First-principles data

* ThO2 (Fm-3m): PBEsol+D3(BJ)-ATM average volume per atom 14 A^3/atom [expt.: volume = 14.63 Å³/atom (diffraction)]
* GeC (P63/mmc, #194), under 0.5 GPa: GFN1-xTB (tight binding) (remark: doubtful: it relaxed to a cell whose proportions differ from the given one's by over 8%) average volume per atom 18 A^3/atom